Computed values

- BiSnCs in Cmc21, (010) facet: DFT (r2SCAN) surface energy per unit area 0.14 J m-2
- Tl6Ge2O7 in P-3: HSE06 with spin-orbit coupling where it matters conduction-band effective mass 0.41 mₑ
- Ga2Ni2Ge2O9 in P-3c1: r²SCAN+U mean atomic volume 9.6 Å^3/atom
- In4MgSe7 in C2: HSEsol calculated lowest direct bandgap 1.70 eV, calculated E_gap with SO coupling 1.64 eV, mass per unit volume 5.10 g/cm3, energy relative to competing phases 9 meV per atom
- Fe4MnNb3Sb4 in P-43m: DFT (r2SCAN) K0 141 GPa
- Al12Zn4GeN2O27 in P-1: r²SCAN+rVV10 magnetic moment per atom 0.00 μB/atom
- cubic samaria: DFT (r2SCAN) mass per unit volume 7.09 g/cm3, energy relative to competing phases -485 meV per atom [experimental value: density = 7310 kg/m³ (cubic)]
- Ag5Te4 in Pmm2: DFT (r2SCAN) K0 30 GPa
- Fe2VAl in Fm-3m, temperature: 300: Boltzmann equation in PET-MAD, on a structure that the potential relaxed and DFT didn't directionally averaged lattice contribution to the thermal conductivity at room temperature (MLFF + BTE) 77.75 W m-1 K-1, largest eigenvalue of the κl tensor at room temperature (MLIP + BTE) 77.75 W m-1 K-1, lowest directional lattice thermal conductivity at room temperature from the Boltzmann transport equation with a machine-learning interatomic potential 77.75 W m-1 K-1, MLIP-based Boltzmann-transport lattice thermal conductivity anisotropy (highest/lowest direction) at room temperature 1.00, mean phonon thermal conductivity κph at room temperature for isotopically pure material (Boltzmann transport, machine-learned force field) 83.06 W m-1 K-1, MLIP-predicted mean relative line width of the phonon modes at room temperature from the Peierls-Boltzmann equation 0.20 % [experimental value: thermal conductivity = 27 W/(m K) (298 K)]
- BiSiTe3 in R-3, temperature: 300: r²SCAN+rVV10 highest principal lattice thermal conductivity (LTC) at room temperature from an r2SCAN phonon BTE calculation 2.75 W m-1 K-1, κL (avg., isotopically pure, 300 K, r2SCAN-BTE) 2.10 W m-1 K-1, r2SCAN BTE 4ph share of heat-carrying phonon scattering at room temperature 7.1 %, phonon mean free path at 50% cumulative lattice thermal conductivity at room temperature (BTE, r2SCAN) 51.5 nm, BTE-calculated LTC along the a axis at room temperature using r2SCAN 2.75 W m-1 K-1, κph(300 K) parallel to b from the Peierls–Boltzmann equation at the r²SCAN level 2.75 W m-1 K-1 [experimental value: thermal conductivity = 0.85 W/(m K) (polycrystal, 310 K, less the electrons' part)]
- V2TiO6 in P21: r²SCAN+U, with HSE06's ε∞ highest optical phonon frequency for q → 0 including the nonanalytic term 886 cm^-1, refractive index for light polarised along the slowest principal axis 2.65
- Sc4TiN4 in I4/m, spin-orbit: if heavy: phonons alone in r²SCAN, at 300 K intrinsic (phonon-limited) resistivity ρe-ph at room temperature (r²SCAN plus SOC correction, if any) 30.54 uOhm cm, r2SCAN electron mean free path at room temperature, including any spin-orbit correction 7.8 nm